Computed values

Formula	Symmetry	System	Method	Remark	Result	expt.
SnBi<sub>4</sub>Se<sub>7</sub>	No. 164	-	rVV10	without LO-TO splitting	maximum zone-center phonon frequency (no LO-TO splitting) 168 cm^-1	-
GeSe<sub>2</sub>O<sub>6</sub>	No. 14	(100)-plane biaxial strain: +1%	PBEsol0	-	theoretical VBM–CBM gap 6.47 eV	unstrained GeSe2O6 (P21/c): band gap 5.27 eV (powder, optical diffuse reflectance)
MnPd5	P-62m	-	DFT-PBEsol	not the ground state; without LO-TO splitting	maximum zone-center phonon frequency (no LO-TO splitting) 226 cm^-1	-
AgCu2I4	P-42m	+1.2% biaxial strain in the (001) plane	DFT-r2SCAN	doubtful: the average over energy may be far from the value at the Fermi level itself, and can even change the other way	electronic DOS in a window of about ±0.2 eV centered on the Fermi energy 0.790 states/eV per atom	-
Ca<sub>2</sub>AlSbO<sub>6</sub>	No. 12	-	Hartree-Fock+SOC	without LO-TO splitting	maximum zone-center phonon frequency (no LO-TO splitting) 904 cm^-1	-
NiSe	No. 166	-	r2SCAN+rVV10	-	ρ<sub>calc</sub> 6.470 g/cm³; average distance from each atom to its closest neighbor 2.301 angstrom; lattice parameter a 3.664 angstrom; c-axis lattice parameter 18.23 angstrom; ⟨d⟩ from the Se site to its 4 NNs 2.313 angstrom	NiSe (γ, millerite type, R3m): density 7.114 g/cm³ (powder, X-ray)
alpha-GeTe	No. 160	+1% axial strain in the [11-20] direction	PET-OMAD-S (machine-learned potential)	-	κ<sub>l</sub>,avg (300 K) 5.379 W/m·K; κ<sub>lat</sub> ⊥ c at 300 K 5.508 W/m·K; κ<sub>L</sub>,c(300 K) 5.122 W/m·K; κ<sub>l</sub>,avg (300 K, no isotope scattering) 5.511 W/m·K	GeTe (rhombohedral, R3m): thermal conductivity 8 W/(m K) (300 K, total, p-type with high carrier concentration); unstrained GeTe (R3m): thermal conductivity 4.4 W/(m K), thermal conductivity 8 W/(m K) (300 K)
Cs<sub>2</sub>KMoBr<sub>4</sub>F<sub>2</sub>	No. 139	-	DFT-PBEsol	doubtful: two programs disagree under PBEsol	highest spin moment of any atom 1.761 μ_B	-
KTlGeCl<sub>5</sub>Br	No. 44	at the lattice parameters of RbTlGeCl<sub>5</sub>Br	DD-RSH-CAM	-	theoretical VBM–CBM gap 4.14 eV	-
CaMg<sub>3</sub>Au<sub>4</sub>	No. 123	-	DFT-PBEsol	without LO-TO splitting	maximum zone-center phonon frequency (no LO-TO splitting) 265 cm^-1	-
cubic CdF<sub>2</sub>	-	-	DFT-HSE06	-	theoretical smallest valence-to-conduction band gap at the same k-point 5.732 eV	smallest direct gap 8.4 eV
Sc2Co4BCSi2	Amm2	-	DFT-PBEsol	-	electronic DOS in a window of about ±0.2 eV centered on the Fermi energy 0.439 states/eV per atom	-
wurtzite SiGe	-	at 2 GPa	rSCAN	-	cell volume per atom 20.9 Å³ per atom	-
VSeBr	No. 11	at 6 GPa	r2SCAN+D3(BJ)	-	highest spin moment of any atom 1.919 μ_B	-
LaInF6	Fm-3m	+1% biaxial strain in the (001) plane	DSH+SOC	-	theoretical VBM–CBM gap 12.20 eV	-
FeNbF<sub>6</sub>	No. 225	+1% biaxial strain parallel to (001), zero out-of-plane strain	MVS	-	electronic DOS in a window of about ±0.2 eV centered on the Fermi energy 0.613 states/eV per atom; spin polarization near E<sub>F</sub> -100 %; highest spin moment of any atom 3.796 μ_B	-